Simulation summary

AlBiLaScO6 in R3 by LDA => density 7.301 g/cm3, average nearest-neighbor distance ⟨dNN⟩ 2.011 Å, lattice parameter a 5.486 Å, cell length c 13.50 Å, average distance between Bi and its 6 nearest neighbours 2.398 Å, average distance between La and its 6 nearest neighbours 2.514 Å
AuRb in Pm-3m by PBE => formation energy -0.27 eV atom⁻¹
In8PAs7 in R3, neutral As-on-In antisite (site 1 of 4), 32-atom cell, from the pure elements by TPSS (remark: doubtful: it includes the strain energy of another functional's geometry) => defect formation energy 0.98 eV
GaIn5Te3Se3 in Cm by PBE0@PBE => computed direct gap Eg,dir 1.623 eV
Al3GaO6 in R-3 by LDA => computed band gap 4.88 eV; vs experiment: Al3GaO6 (alloy, R-3c): band gap 7.88 eV (film, XPS energy-loss onset)
Ta6C5Si, (100)-oriented slab, slab thickness ca. 10 Å, Miller indices {110} in the underlying cubic lattice, Nb substitution at the outermost Ta positions by PBE => D(E) averaged from about 0.2 eV below to about 0.2 eV above EF 0.412 states/eV per atom
Na3AsS4 in P-421c, (001) facet, 14.4 Å thick film by HSE06@PBE => computed direct gap Eg,dir 2.799 eV
Hg3CdZn2Te6 in Cm by SevenNet-l3i5 (machine-learned potential) => cell volume per atom 34.3 Å³/atom
orthorhombic GeS in Pnma by rev-vdW-DF2 => cell volume per atom 20.8 Å³/atom; vs experiment: volume 20.48 Å³/atom (diffraction)
Sr5BaKRb in Amm2 by LDA => computed band gap 0.00 eV
Al3PAs2 in P3m1, (11-20) facet, 10.0 Å thick film by PBE+D3(BJ) => CBM depth below vacuum 4.56 eV
Pd2CoTi3Ge3 in Amm2, (010) facet, 5.7 Å thick film by r2SCAN => γ_surf 2.05 J m⁻²
SnC in P63mc by HSE06 => computed largest gap near EF 1.662 eV, computed HOMO-LUMO energy gap ΔEHL 1.662 eV
GaInSe2, ultrathin sheet by PBE+D3(BJ) (remark: doubtful) => ionization potential 5.94 eV
MoGeSi in Fdd2, (010) facet, 4.4 Å thick film by PBEsol => γ_surf 1.91 J m⁻²
WMoN2 in P3m1, S substituting for N (site 2 of 4), 1 in 16 by PBEsol (remark: doubtful: it includes the strain energy of another functional's geometry) => substitution energy E_sub 2.36 eV
LiF in I4/mmm, +0.5% biaxial strain in the (001) plane by PBE0@PBE => computed largest gap near EF 11.81 eV, computed HOMO-LUMO energy gap ΔEHL 11.81 eV; vs experiment: unstrained LiF (Fm-3m): band gap 13.6 eV (direct)
MoCSi in I4mm, Al substituting for C, 1 in 9 by PBEsol => substitution energy E_sub -1.42 eV
Al2CuIr, (110)-oriented slab, about 8 Å thick, with platinum in place of the outermost aluminum by PBEsol => vacuum work function 5.24 eV
Ni2GeSi in Pmm2 by PBE (remark: doubtful: it includes the strain energy of another functional's geometry) => formation energy -0.27 eV atom⁻¹
Al2NP in R3m, (11-20) surface, 3.4 Å film by PBE => γ_surf 0.39 J m⁻²
Pd2Co3 in C2/m, (001) facet, 4.1 Å thick film by PBEsol => D(E) averaged from about 0.2 eV below to about 0.2 eV above EF 1.353 states/eV per atom, spin polarization around the Fermi energy -78.10 %, highest spin magnetic moment among all atomic sites 1.943 μB
B2NP in R3m, (11-20) facet, 13.0 Å thick film by PBEsol => vacuum work function 4.65 eV
VFeTe4 in P-6m2, neutral iron vacancy (Vac_Fe), 24-atom host supercell, chemical potentials taken from the elemental phases by rev-vdW-DF2 => defect formation energy 0.79 eV